Calculated properties

Zn2NiSi (P63/mmc) by r²SCAN => volume 13.1 Å³ per atom
SnSi2P3 (P1, no. 1) by rVV10 (remark: doubtful: it relaxed to a cell whose proportions differ from the given one's by over 8%) => volume 23.1 Å³ per atom
Ag2B2SeTe3 (C2), +3% biaxial strain in the (001) plane by PET-OMat-S (machine-learned potential) => volume 23.9 Å³ per atom
NiPdGe (P4/nmm, no. 129) by rev-vdW-DF2 => volume 13.9 Å³ per atom
ZrHfN (P3m1, no. 156) by PET-OMat-S (machine-learned potential) => volume 16.0 Å³ per atom
SiGe7 (P-4m2), at 2 GPa by GFN1-xTB (tight binding) => volume 23.4 Å³ per atom
AlPS3Se (P1, no. 1), -0.8% biaxial strain parallel to (001) by PET-OMat-S+D3(BJ) (machine-learned potential) => volume 22.3 Å³ per atom
ScCuO2 (C2/m) by AM05 => volume 12.6 Å³ per atom [observed: ScCuO2 (P63/mmc): volume = 12.78 Å³/atom (200 K, diffraction)]